Computed values

tetragonal PbBrF (P4/nmm)
functional: PBEsol
elastic stiffness constant C33: 45.4 GPa
elastic stiffness constant C44: 20.8 GPa
elastic stiffness constant C66: 31.2 GPa

fluorite-type BaF2
functional: LAK
elastic stiffness constant C33: 95.6 GPa
elastic stiffness constant C44: 26.4 GPa
elastic stiffness constant C66: 26.4 GPa
expt.: C44 24.9 GPa (fluorite, single crystal)

chalcopyrite CuGaSe2 (I-42d)
functional: PBE0
elastic stiffness constant C33: 93.9 GPa
elastic stiffness constant C44: 43.1 GPa
elastic stiffness constant C66: 42.8 GPa

PbF2 (Fm-3m)
functional: HSEsol
elastic stiffness constant C33: 118 GPa
elastic stiffness constant C44: 24.5 GPa
elastic stiffness constant C66: 24.5 GPa
expt.: C44 24.54 GPa (fluorite, single crystal)

Nb
functional: revPBE
elastic stiffness constant C33: 238 GPa
elastic stiffness constant C44: 16.8 GPa
elastic stiffness constant C66: 16.8 GPa
expt.: C44 28.73 GPa (bcc, single crystal, 300 K)

InAs
functional: optB88-vdW
elastic stiffness constant C33: 70.9 GPa
elastic stiffness constant C44: 33.1 GPa
elastic stiffness constant C66: 33.1 GPa
expt.: C44 39.59 GPa

gamma-CuI (F-43m)
functional: optB86b-vdW
elastic stiffness constant C33: 54.4 GPa
elastic stiffness constant C44: 20.6 GPa
elastic stiffness constant C66: 20.6 GPa
expt.: C44 18.2 GPa (sphalerite)

monoclinic HfB2O5 (P21/c)
functional: rev-vdW-DF2
elastic stiffness constant C33: 440 GPa
elastic stiffness constant C44: 151 GPa
elastic stiffness constant C66: 132 GPa

alpha-spodumene (LiAlSi2O6)
functional: RPBE
elastic stiffness constant C33: 243 GPa
elastic stiffness constant C44: 90.1 GPa
elastic stiffness constant C66: 54.6 GPa

monoclinic Ca4LaO(BO3)3 (Cm)
functional: B3LYP
elastic stiffness constant C33: 156 GPa
elastic stiffness constant C44: 34.6 GPa
elastic stiffness constant C66: 43.3 GPa

wurtzite BeO
functional: optB86b-vdW
elastic stiffness constant C33: 477 GPa
elastic stiffness constant C44: 138 GPa
elastic stiffness constant C66: 158 GPa
expt.: C33 494 GPa (bromellite), C44 147.7 GPa (single crystal, 300 K), C66 167 GPa (hexagonal)

CoPt3 (Pm-3m)
functional: HSE06
elastic stiffness constant C33: 307 GPa
elastic stiffness constant C44: 117 GPa
elastic stiffness constant C66: 117 GPa
expt.: C44 102 GPa (L12 ordered (Cu3Au type), single crystal, 300 K, inelastic neutron scattering)

cubic LaFe4Sb12 (Im-3)
functional: r²SCAN
elastic stiffness constant C33: 182 GPa
elastic stiffness constant C44: 52.3 GPa
elastic stiffness constant C66: 52.3 GPa

hauerite (MnS2) (Pa-3)
functional: B3LYP
elastic stiffness constant C33: 102 GPa
elastic stiffness constant C44: 35.7 GPa
elastic stiffness constant C66: 35.7 GPa

Ti2GeC MAX phase (P63/mmc)
functional: OFR2
elastic stiffness constant C33: 314 GPa
elastic stiffness constant C44: 125 GPa
elastic stiffness constant C66: 109 GPa

AlN
functional: MS2
elastic stiffness constant C33: 380 GPa
elastic stiffness constant C44: 118 GPa
elastic stiffness constant C66: 131 GPa
expt.: C33 395 GPa (wurtzite), C44 125 GPa, C66 130 GPa

CaF2 (Fm-3m)
functional: B3LYP
elastic stiffness constant C33: 162 GPa
elastic stiffness constant C44: 31.8 GPa
elastic stiffness constant C66: 31.8 GPa
expt.: C44 32.51 GPa (300 K, ultrasonic pulse-echo), C66 33.8 GPa (fluorite, single crystal)

chalcopyrite ZnGeAs2 (I-42d)
functional: OFR2
elastic stiffness constant C33: 103 GPa
elastic stiffness constant C44: 55.2 GPa
elastic stiffness constant C66: 54.3 GPa

GdAl2 (Fd-3m)
functional: r2SCAN+D3
elastic stiffness constant C33: 185 GPa
elastic stiffness constant C44: 69.9 GPa
elastic stiffness constant C66: 69.9 GPa
expt.: C44 64.61 GPa (4 K, measured elastic constants)

permingeatite (Cu3SbSe4)
functional: optB86b-vdW
elastic stiffness constant C33: 78.1 GPa
elastic stiffness constant C44: 26.6 GPa
elastic stiffness constant C66: 24.1 GPa

brucite Mg(OH)2
functional: LAK
elastic stiffness constant C33: 69.5 GPa
elastic stiffness constant C44: 28.2 GPa
elastic stiffness constant C66: 63.1 GPa
expt.: C33 46.3 GPa (brucite, trigonal, single crystal, 300 K, Brillouin scattering), C44 21.7 GPa (brucite, trigonal, single crystal, 300 K, Brillouin scattering)

CsMnBr3 (P63/mmc)
functional: revPBE
elastic stiffness constant C33: 28.5 GPa
elastic stiffness constant C44: 0.6 GPa
elastic stiffness constant C66: 4.1 GPa
expt.: C33 39.3 GPa (single crystal, 298 K, ultrasonic phase comparison), C44 2.9 GPa (single crystal, 298 K, ultrasonic phase comparison)

fcc PdH
functional: AM05
elastic stiffness constant C33: 246 GPa
elastic stiffness constant C44: 67.0 GPa
elastic stiffness constant C66: 67.0 GPa

cubic Bi4Si3O12 (I-43d)
functional: HSE06
elastic stiffness constant C33: 129 GPa
elastic stiffness constant C44: 52.6 GPa
elastic stiffness constant C66: 52.6 GPa